Task: estimate the DFT-r2SCAN result for CaC2 in Pa-3.
Answer: cell volume per atom 16.5 Å³/atom
In experiments on CaC2 (P-1), the volume is 16.32 Å³/atom (diffraction).

Task: estimate the DFT-r2SCAN result for In2O12Ti5 in C2/m, monoclinic.
Answer: cell volume per atom 12.7 Å³/atom

Task: estimate the DFT-r2SCAN result for Ir2La6O in P2_1/c, monoclinic.
Answer: cell volume per atom 27.7 Å³/atom

Task: estimate the DFT-r2SCAN result for Al2CS in I-42d, tetragonal.
Answer: cell volume per atom 15.2 Å³/atom

Task: estimate the rev-vdW-DF2 result for 1T-silicon ditelluride.
Answer: cell volume per atom 27.6 Å³/atom

Q: What does DFT-r2SCAN give for Bi2SSe2 in R-3m, rhombohedral?
A: The cell volume per atom is 29.2 Å³/atom.

Task: estimate the r2SCAN+rVV10 result for Al2Ge2S7 in Imm2, orthorhombic.
Answer: cell volume per atom 22.0 Å³/atom

Task: estimate the r2SCAN+rVV10 result for Mo3Se4Te2 in Cm, monoclinic.
Answer: cell volume per atom 22.6 Å³/atom

Q: What does DFT-r2SCAN give for AuS2Y in R-3m, rhombohedral?
A: The cell volume per atom is 26.7 Å³/atom.

Q: What does DFT-r2SCAN give for Al4Ga4OsRu3 in P3_212, trigonal?
A: The cell volume per atom is 13.8 Å³/atom.

Task: estimate the DFT-r2SCAN result for GeLu5Pb3 in C2/m, monoclinic.
Answer: cell volume per atom 26.4 Å³/atom

Task: estimate the DFT-r2SCAN result for Cs4Se4V in P-42_1c, tetragonal.
Answer: cell volume per atom 41.4 Å³/atom